GW (G₀W₀@PBE) gives rhombohedral Nb2LiNaO6 in R3, no. 146 a calculated band gap of 4.64 eV. DFT-PBEsol predicts that carbon replacing nitrogen (site 4 of 6) in monoclinic AlGa2N3 in Cm, no. 8 (16.7% C doping) has a calculated width of the largest electronic gap close to E_F of 1.358 eV and a calculated HOMO-LUMO gap of 0.000 eV. In experiments on AlGa2N3 (alloy, P63mc), the band gap is 4.09 eV (film, photoluminescence peak). DFT-r2SCAN predicts that orthorhombic Ti3CN2(001) in Immm, no. 71 (9.0 Å thick) (remark: doubtful: it includes the strain energy of another functional's geometry) has a surface energy σ of 2.89 J/m². DFT-PBE gives orthorhombic NiIrTi2Ge2(100) in Pmn2_1, no. 31 (5.8 Å thick) a mean density of states in a window of roughly ±0.2 eV centred on E_F of 0.722 states/eV per atom. MACE-MPA-0 (machine-learned potential) predicts that hexagonal IrRu in P-6m2, no. 187 has an average volume per atom of 14.1 A^3/atom. DFT-PBE predicts that the (11-20) surface of IrNi3 in R-3m (7.8 Å film) has a surface energy σ of 2.28 J/m². DFT-PBEsol gives aluminum replacing silicon (site 8 of 8) in monoclinic Ti7HfSi8 in Pm, no. 6 (12.5% Al doping) a mean density of states in a window of roughly ±0.4 eV centred on E_F of 0.423 states/eV per atom. DFT (LDA) gives double perovskite InAgCs2F6(110) in Fm-3m, no. 225 (6.4 Å thick) a calculated smallest direct gap of 2.344 eV.